[r²SCAN] Ta2O5 (#8): volume = 12.9 Å³ per atom [expt.: Ta2O5 (Pmmm): volume = 12.73 Å³/atom (diffraction)]